First-principles data

Li₂TaNbO₆ (R3, No. 146) by HSE06@PBE => calculated minimum vertical band gap 5.506 eV
willemite-II Si3N4 (I-43d) by DFT-LDA => calculated minimum vertical band gap 4.113 eV; vs measured: Si3N4 (γ, spinel, Fd-3m): band gap = 5.05 eV (direct)
In₃ScO₆ (R3, No. 146), +3% shear deformation between [11̄00] and [112̄0] by HSE03 => calculated minimum vertical band gap 3.330 eV
Ruddlesden-Popper Ba₂ZrO₄, under uniaxial strain of +3% in the [110] direction by HSE06@PBE => calculated minimum vertical band gap 5.031 eV
La2ZrN2S2 (P-6m2) by PBE0@PBE => calculated minimum vertical band gap 2.080 eV
zincblende gallium nitride (F4̄3m, No. 216) by optB88-vdW => calculated minimum vertical band gap 1.409 eV; vs measured: band gap = 3.28 eV (zinc blende, direct)
CdI2-type hafnium disulfide by rSCAN => calculated minimum vertical band gap 2.127 eV
ZrSi₂O₆ (C222, No. 21), +4.5% shear deformation between [001] and [100] by DFT (PBE) => calculated minimum vertical band gap 5.236 eV
In2GaAlAs4 (Pmm2) by hybrid DFT (HSE06) => calculated minimum vertical band gap 0.840 eV
ScTeCl, 2D form, same cell size and shape as GaTeCl by GLLB-SC => calculated minimum vertical band gap 3.596 eV
GeS (germanium monosulfide) (Fm3̄m, No. 225), same cell size and shape as GeSe by DFT (PBE) => calculated minimum vertical band gap 0.313 eV; vs measured: unstrained GeS (Pnma): smallest direct gap = 1.6 eV (single crystal, room-temperature absorption)
Bi₃AlO₆ (Imm2, No. 44) by HSE06@PBE => calculated minimum vertical band gap 2.725 eV
CsCaClI₂ (P4/mmm, No. 123) by HSE06@PBE => calculated minimum vertical band gap 5.237 eV
La₂Si₂O₇ (lanthanum disilicate) (Fd3̄m, No. 227) by DFT (PBEsol) => calculated minimum vertical band gap 4.081 eV
InAlP₂ (P3m1, No. 156), (112̄0)-plane biaxial strain: +1% by DFT (PBE) => calculated minimum vertical band gap 1.471 eV; vs measured: Al0.5In0.5P (alloy, F-43m): smallest direct gap = 2.61 eV (film, 6e+17 carriers per cm³, p-type cladding layer in laser structure, photoreflectance)
ScZnAlO₄ (R3m, No. 160), (0001)-plane biaxial strain: -3% by PW91 => calculated minimum vertical band gap 3.304 eV
rutile TiO2 (P42/mnm) by hybrid DFT (HSE06) => calculated minimum vertical band gap 3.322 eV; vs measured: smallest direct gap = 3.2 eV (rutile)
ZrPCl (P3m1, No. 156), +2.4% equibiaxial strain in (0001), other strain components zero by DFT (PBE) => calculated minimum vertical band gap 1.925 eV
paraelectric lithium niobate (R3̄c, No. 167), (112̄0)-plane biaxial strain: -0.5% by DFT-LDA => calculated minimum vertical band gap 2.569 eV; vs measured: unstrained LiNbO3 (R3c): smallest direct gap = 3.8 eV (single crystal, optical absorption)
PbSiC₂ (R3m, No. 160) by rSCAN => calculated minimum vertical band gap 0.882 eV
Ruddlesden-Popper barium orthostannate (I4/mmm, No. 139), (001)-plane biaxial strain: +3% by DFT (PBEsol) => calculated minimum vertical band gap 2.834 eV
K2NiF4-type dicalcium silicate (I4/mmm, No. 139), +2% equibiaxial strain in (110), other strain components zero by vdW-DF-cx => calculated minimum vertical band gap 5.031 eV
lanarkite (Pb₂SO₅) by HSE06@PBE => calculated minimum vertical band gap 4.502 eV
Ga4Al2P5Sb (Pm), on the lattice of Ga4Al2As5Sb by hybrid DFT (HSE06) => calculated minimum vertical band gap 0.984 eV
Zr₃Ge₃N₈ (C2, No. 5), (100)-plane biaxial strain: +0.5% by DFT (r2SCAN) => calculated minimum vertical band gap 1.993 eV
MgC₂ (magnesium acetylide) (I4/mmm, No. 139) by DFT (PBEsol) => calculated minimum vertical band gap 3.304 eV
P-gold(I) bromide by PBE0@PBE => calculated minimum vertical band gap 3.156 eV
ScInSiGeO₇ (P1, No. 1), (001)-plane biaxial strain: +1.2% by r2SCANh => calculated minimum vertical band gap 4.853 eV
InGaAlN₃ (P3m1, No. 156), (0001)-plane biaxial strain: -2.25% by DFT-LDA => calculated minimum vertical band gap 0.701 eV
rocksalt strontium sulfide (Fm3̄m, No. 225) by hybrid DFT (HSE06) => calculated minimum vertical band gap 4.013 eV; vs measured: smallest direct gap = 4.83 eV (NaCl structure, 2 K, at X)
MgAl₂ZrO₆ (R32, No. 155), pressurized to 3 GPa by HSE06@PBE => calculated minimum vertical band gap 5.651 eV
Mg4SSeTe2 (P-42m), +0.5% biaxial strain in the (001) plane by HSE06@PBE => calculated minimum vertical band gap 2.652 eV